Simulation summary

Compound; Symmetry; Case; Functional; Remark; Result; measured
(10-10) ordered ScIn0.5Ga0.5O3 surface; P-3m1; 11.7 Å thick film; HSE06; -; calculated bandgap 3.4 eV; -
Ta2NbC3; I4/mmm; -; SevenNet-0 (machine-learned potential); without LO-TO splitting; highest Γ-point phonon frequency 597 cm⁻¹; -
(110) LaSO surface; Cmce; 8.0 Å thick film; r²SCAN; -; surface energy per unit area 1.0 J/m²; -
ordered Bi2S1.5Te1.5; -; 2D sheet; PBEsol; -; electron affinity 5.2 eV; -
Ba5Ge3; P4/ncc; -; PBEsol; -; "length of lattice vector a 8.434 Å; unit-cell edge length c 16.42 Å"; a = 8.519, c = 16.554 Å (298 K, diffraction)
FeNiB; Ima2; point defect B_Ni (q = 0), supercell size: 24 atoms, reference: pure elements; r²SCAN; doubtful: it includes the strain energy of another functional's geometry; E_form 1.7 eV; -
Ta2NbAsO10; Amm2; -; PBE0; -; calculated bandgap 5.4 eV; -
ordered SnGe0.5Si1.5N4; Pm; -; LDA; -; formation energy from the elements -0.8 eV per atom; -
(100) Zn3SSe2 surface; Cmc2_1; 5.9 Å thick film; PBEsol; -; surface energy per unit area 0.4 J/m²; -
HfZr2N3; Immm; -; PBEsol; -; "crystal density 9.575 g/cc; average nearest-neighbour interatomic distance 2.248 Å; length of lattice vector a 3.205 Å; unit cell dimension b 4.530 Å; unit-cell edge length c 9.627 Å; mean nearest-neighbour (NN) distance of hafnium for a coordination number of 6 2.242 Å"; -
ZnGaPS; R3m; (11-20) surface, 7.6 Å film; r²SCAN; -; calculated bandgap 2.3 eV; -
ordered Mg0.75Cd0.25O; Pm-3m; -; PBE+D3(BJ); -; calculated bandgap 1.2 eV; -
(10-11) rhombohedral nickel subsulfide surface; -; 12.0 Å thick film; PBEsol; -; "average nearest-neighbour interatomic distance 2.198 Å; height difference between the highest and lowest nuclei in the film 10.08 Å; minimum interatomic distance 2.168 Å"; -
Ni3Cu; I4/mmm; -; PBE; -; formation energy from the elements 0.0 eV per atom; -
LuAl3; P6_3/mmc; -; PBEsol; -; "length of lattice vector a 6.047 Å; unit-cell edge length c 4.586 Å; crystal density 5.853 g/cc; average nearest-neighbour interatomic distance 2.829 Å; minimum interatomic distance 2.782 Å"; -
(110) CoNi2Cu surface; P4mm; 3.5 Å thick film; PBE; -; net spin moment 0.8 μ_B/atom; -
alpha-antimony telluride; -; point defect I_Te (3-fold site), 1 of 21 replaced; rev-vdW-DF2; doubtful; substitutional energy -0.3 eV; -
zinc-blende copper(I) bromide; -; -; PBE; -; volume 23 Å³ per atom; volume = 23.03 Å³/atom (diffraction)
TiFeS2; P-3m1; -; PBE; -; volume 15 Å³ per atom; -
ordered InP0.25As0.5Sb0.25; R3m; -; r²SCAN; -; "length of lattice vector a 4.363 Å; unit-cell edge length c 42.84 Å"; -
(010) ordered NbAs0.5P0.5 surface; Imm2; 15.3 Å thick film; PBEsol; -; density of states within about 0.2 eV of the Fermi energy 0.432 states/eV per atom; -
BAs (boron arsenide); Fmm2; 2D sheet, 2-layer; LDA; doubtful: the cell's symmetry or starting geometry may have kept it from a lower structure; ionization potential (IP) 4.9 eV; -
Ti2CN; P4/mmm; point defect V_Ti (q = 0) (next to 2 C and 4 N), simulation box of 32 atoms; PW91; -; density of states within about 0.4 eV of the Fermi energy 0.245 states/eV per atom; -
Al4B4P5N3; Imm2; -; LDA; doubtful: it includes the strain energy of another functional's geometry; formation energy from the elements -0.4 eV per atom; -
SiO2 (silica); I4_1/amd; -; PBE; -; "length of lattice vector a 3.525 Å; unit-cell edge length c 8.534 Å; crystal density 3.763 g/cc; average nearest-neighbour interatomic distance 1.773 Å; minimum interatomic distance 1.773 Å"; SiO2 (phase not stated): density = 2.65 g/cm³ (crystalline)
ordered GeSb2Se0.5Te3.5; Cm; -; rVV10; -; formation energy from the elements -0.1 eV per atom; -
(110) SnPbS2 surface; P4/mmm; 5.8 Å thick film; r²SCAN; doubtful: it includes the strain energy of another functional's geometry; surface energy per unit area 0.1 J/m²; -
Si4C3Ge; Amm2; point defect V_Ge (q = 0), simulation box of 32 atoms; PBEsol; -; density of states within about 0.4 eV of the Fermi energy 0.109 states/eV per atom; -
GaSe; P63/mmc; (10-10) surface, 13.3 Å film; PBE; -; "average nearest-neighbour interatomic distance 2.711 Å; height difference between the highest and lowest nuclei in the film 12.06 Å; minimum interatomic distance 2.649 Å"; -
HfSnS4; P3m1; point defect P_S (site 3 of 4), doped with 25% phosphorus; LDA; doubtful; "net spin magnetic moment per cell 0.047 μ_B; largest on-site spin moment 0.016 μ_B"; -
LaCuOSe (lanthanum copper oxyselenide); P4/nmm; (100)-oriented surface, 8.1 Å thick film; PBEsol; doubtful: it includes the strain energy of another functional's geometry; surface energy per unit area 0.8 J/m²; -
BiSbTe3; Cm; point defect As_Te (next to 1 Bi and 2 Sb), doped with 8.33% arsenic; PBE+D3(BJ); -; "length of lattice vector a 15.62 Å; unit cell dimension b 4.315 Å; unit-cell edge length c 9.144 Å; average nearest-neighbor distance at the 3-coordinate dopant site 2.777 Å; atomic volume change ΔΩ/Ω0 -2.964 %"; -